First-principles data

We ran PET-OMat-S+D3(BJ) (machine-learned potential) on Hg1 Li1 Pt1 V1 (F-43m) and found that its enthalpy of formation is -0.1 eV per atom.

When C2H6Hg (P21/c) (+1.12% shear strain between [001] and [010]) is calculated with HSE06+BSE, the lowest direct exciton binding energy is 1.327 eV, the lowest bright exciton energy is 4.543 eV and the n(589 nm) with excitonic effects is 1.898.

When LuF<sub>3</sub> (lutetium(III) fluoride) (Pm-3m) (+2.4% uniaxial strain along [001]) is calculated with r2SCAN+D4, the strain energy per atom is 6.560 meV per atom and the uniaxial normal stress (compression negative) is 5.588 GPa.

We ran HSE06 hybrid DFT on Bi1 Ga1 Ir2 Nb2 (I-42d) and found that its ρ is 12.18 g/cm^3, its avg. NN distance r<sub>NN</sub> is 2.596 Å, its lattice parameter a is 6.145 Å, its cell length c is 12.26 Å and its ⟨d<sub>NN</sub>⟩ (Ir site, 8-fold coordination) is 2.659 Å.

We ran SevenNet-0 (machine-learned potential) on Fe3 Sn1 (Pm-3m) and found that its volume is 14 Å^3/atom. In the lab, Fe3 Sn1 (P63/mmc) shows a volume of 13.98 Å³/atom (diffraction).

We ran DFT (PBEsol) on Al2 Cu1 Ni3 (P3m1) (-1.2% biaxial strain in the (11-20) plane) and found that its volume is 12 Å^3/atom.

We ran r2SCAN meta-GGA on HfS2 (P42/nmc) and found that its hole effective mass (harmonic mean over directions) is 0.440 m_e.

We ran DFT-LDA on Ag2 Be1 Pb1 S4 (I-42m) and found that its average DOS within approximately ±0.2 eV of the Fermi level is 0.327 states/eV per atom.

When As2 Cr1 Ti1 (Pmc2<sub>1</sub>) is calculated with MS-B86bl (remark: doubtful: it includes the strain energy of another functional's geometry), the enthalpy of formation is -0.6 eV per atom.

We ran DFT (PBEsol) on Mn2Au3Al (P4mm) and found that its volume is 16 Å^3/atom.

We ran vdW-DF2 on C<sub>10</sub>H<sub>18</sub>Br<sub>2</sub>N<sub>4</sub>S<sub>2</sub>Sn (P-1) (remark: doubtful: the cell's symmetry or starting geometry may have kept it from a lower structure) and found that its hole effective mass (harmonic mean over directions) is 3.940 m_e.

When C<sub>26</sub>H<sub>12</sub>Cl<sub>4</sub>GaTe<sub>14</sub> (P2<sub>1</sub>/m) is calculated with r2SCAN+rVV10 (remark: doubtful: it includes the strain energy of another functional's geometry), the enthalpy of formation is 0.2 eV per atom.